Simulation summary

crystal, symmetry, system, method, remark, theoretical energy gap [eV], measured
rutile tin dioxide(100) surface, "P42/mnm, no. 136", 9.5-Å-thick slab, HSE06, -, 3.0, SnO2 (P42/mnm): band gap 3.7 eV (n-type)
gallium aluminum nitride Ga2AlN3, "P3m1, no. 156", "(11-20) facet, 7.9-Å-thick slab", HSE06@PBE, -, 3.0, "Ga2AlN3 (alloy, P63mc): band gap 4.09 eV (film, photoluminescence peak)"
GeSb2SeTe3, "R3m, no. 160", "2D sheet, thickness of 2 layers", HSE06, "doubtful: the k-points may have missed a band edge, or a crossing of bands", 0.2, -
Al6PSb5, "Pm, no. 6", -, r2SCAN, -, 0.9, -